RuVAsO₆ (P4₂nm) was studied in r²SCAN, where its magnetic moment equals 0.0 μB per atom. cesium thallium vanadium fluoride (Cs₂TlVF₆) (Fm3̄m) was studied in r2SCAN+U, where its magnetic moment equals 0.2 μB per atom. Within r²SCAN, the Cs-Mg-Pb compound Cs₄Mg₄Pb₃ (I4/mmm) is found to have a magnetic moment of 0.0 μB per atom. Within r²SCAN, the V-Ir-Pt compound V₆IrPt (Pm3̄) is found to have a magnetic moment of 0.0 μB per atom. Within r²SCAN, tetragonal BiOBr (P4/nmm) is found to have a magnetic moment of 0.0 μB per atom. V4W3Os5 (P4/mmm) was studied in r²SCAN, where its magnetic moment equals 0.0 μB per atom. lanthanum orthoferrite (LaFeO₃) was studied in r2SCAN+rVV10, where its magnetic moment equals 0.0 μB per atom. Experimentally, LaFeO3 (Pnma) has a saturation moment per atom of 0.0088 μB (orthorhombic perovskite, single crystal, in a saturating field, weak ferromagnetic moment of canted antiferromagnet, bulk). Ba₂TiO₃(TeO₃) (R3m) was studied in r2SCANh, where its magnetic moment equals 0.0 μB per atom. Within HSE, Na₂SrAsH (P4/mbm) is found to have a magnetic moment of 0.0 μB per atom. Within r²SCAN, zirconium niobium germanide (ZrNb₂Ge₂) (P4/mbm) is found to have a magnetic moment of 0.0 μB per atom. Within r2SCAN+rVV10, TlSbO3 (Fd-3m) is found to have a magnetic moment of 0.0 μB per atom. LaSeI (P6₃/mmc) was studied in HSEsol, where its magnetic moment equals 0.0 μB per atom. HfTiN2Br2 (Pmmn) was studied in r2SCAN+D3, where its magnetic moment equals 0.0 μB per atom. VMo2N3 (P63/mmc) was studied in r²SCAN, where its magnetic moment equals 0.0 μB per atom. Within r2SCAN+U+rVV10, RuMoCl6 (C2) (remark: the magnetic order is undecided) is found to have a magnetic moment of 0.0 μB per atom. lanthanum nickel oxide (LaNiO₃) (C2/m) was studied in r2SCAN+rVV10, where its magnetic moment equals 0.2 μB per atom. Within GGA-PBE, erbium ruthenium silicide (ErRuSi) (Pnma) (remark: 4f moments left out) is found to have a magnetic moment of 0.0 μB per atom. Measurements on it find a saturation moment per atom of 2.1 μB (orthorhombic, 3 K, magnetization). lithium vanadium fluoride (Li₂V₅F₁₂) (R3̄) was studied in GGA-PBE, where its magnetic moment equals 0.0 μB per atom. Within r²SCAN, NaScBe4P4 (P-3m1) is found to have a magnetic moment of 0.0 μB per atom. Within GGA-PBE, black orthorhombic CsPbI₃ is found to have a magnetic moment of 0.0 μB per atom. LaFeSi2 (Cmcm) was studied in r²SCAN, where its magnetic moment equals 0.0 μB per atom. Within GGA-PBE, yttrium hafnium zirconium oxide (Y₂Hf₃Zr₂O₁₃) (P1) is found to have a magnetic moment of 0.0 μB per atom. magnesium zirconium nickel antimonide (MgZrNi₂Sb₂) (I4̄2d) was studied in r²SCAN, where its magnetic moment equals 0.0 μB per atom. Within r²SCAN, gadolinium zinc phosphide (GdZn₃P₃) (P6₃/mmc) (remark: the magnetic order is undecided) is found to have a magnetic moment of 0.0 μB per atom.